InTe (space group P6$_3$/mmc)
functional: HSE06
calculated least direct gap: 1.08 eV
experiment: InTe (P63/mmc): band gap 1.8 eV (film, 2 layers, scanning tunnelling spectroscopy)

Hf$_4$O$_{32}$Sr$_{23}$Ti (space group Cmmm)
functional: r²SCAN0
remark: the magnetic order is undecided
magnetic moment: 0.0 μB per atom

K8Na4Sc2Sb(AsF6)F18 (space group P4/mmm), no spin
functional: r²SCAN+U
formation energy: -3.2 eV per atom

La$_3$OSc(221) (space group Pm$\bar{3}$m)
functional: r²SCAN+rVV10
surface energy: 1.2 J/m²

BiCu$_3$O$_6$ (space group Cmmm)
functional: r2SCAN
formation energy: -0.7 eV per atom

Ta2TeS3 (space group Imm2)
functional: r2SCAN
largest atomic moment: 0.30 μB
magnetisation: 0.00 T
size of the spin polarisation at Fermi level: 0.00 %
lead of parallel spins over the best other order: -42 meV per magnetic atom

InNb$_{12}$Sn$_3$(012) (space group Pmmm)
functional: r2SCAN
surface energy: 2.1 J/m²

Pb2PtO6 (space group P42/mnm)
functional: r2SCAN
formation energy: -0.9 eV per atom

wolframite-type O$_4$ScTa(010)
functional: HSE06, as a correction to r²SCAN
electron affinity by HSE06: 2.29 eV
ionisation energy by HSE06: 8.11 eV

Ga$_2$Ge$_4$Mn$_6$Sc (space group P$\bar{6}$m2)
functional: r2SCAN
bulk modulus: 90 GPa

AsGeSe (space group Pnna)
functional: r²SCAN+rVV10
density: 4.87 g/cm³
energy above competing phases: -26 meV/atom
cohesive energy: 3.47 eV/atom
experiment: density 5.03 g/cm³ (X-ray density, X-ray diffraction)

LaNb$_3$O$_{12}$Sr$_3$ (space group R3)
functional: HSE06
calculated band gap: 4.7 eV

OZr$_4$(11$\bar{2}$6) (space group R$\bar{3}$)
functional: r2SCAN
adsorption energy of H by r2SCAN: -1.40 eV

cubic perovskite BRh$_3$Sc(100)
functional: RPA, on RPBE's structures
adsorption energy of CO in the RPA: -1.72 eV

C$_6$FeN$_6$Sn$_2$ (space group P$\bar{3}$)
functional: r²SCAN+rVV10
bulk modulus: 23 GPa

Mn4Ni15Ga (space group P4/mmm), interstitial B
functional: r2SCAN
binding energy of one added B atom: 0.44 eV
volume that one added B atom takes up: 8.2 Å³
change of the cell's net moment with one B atom added: -0.82 μB

Ba2SrO3 (space group Immm), (103) surface
functional: r2SCAN
ionization energy: 3.2 eV

MnNbSi(11$\bar{2}$1) (space group P$\bar{6}$2m)
functional: r2SCAN
remark: on the MnSi side of (11−21), with the saddle 0.59 eV below the gas
barrier to splitting gaseous H2 in r2SCAN: 0 eV

ZrO2 (space group P42/nmc), (001) surface
functional: r2SCAN
remark: with the H2O split
adsorption energy of H2O on a metal or metalloid ion: -1.53 eV
adsorption energy of H2O on a metal or metalloid ion less that of NH3: -0.52 eV

Ca2CdAs2 (space group Cm)
functional: r²SCAN+rVV10
density: 4.61 g/cm³
energy above competing phases: -48 meV/atom
cohesive energy: 3.50 eV/atom

HfIn$_4$Se$_8$ (space group R3m)
functional: HSE06
calculated band gap: 1.1 eV

LiLa20Ag3S32 (space group I-4)
functional: r²SCANh
magnetic moment: 0.0 μB per atom

C$_2$MgNa$_2$O$_6$ (space group R$\bar{3}$)
functional: r2SCAN
bulk modulus: 76 GPa
experiment: bulk modulus 68.6 GPa (single crystal, synchrotron single-crystal XRD in a diamond-anvil cell)

HfIr$_2$Lu (space group P4/mmm)
functional: r2SCAN
magnetic moment: 0.0 μB per atom